Calculated properties

Formula & Symmetry & expt. & Functional & V/N [A^3/atom] \\
\hline
TiTaW$_{2}$ intermetallic & F$\bar{4}$3m, #216 & - & r2SCAN+SOC & 16 \\
w-BN & P6$_{3}$mc, #186 & BN (F-43m): volume 5.91 Å³/atom (diffraction) & LDA & 6 \\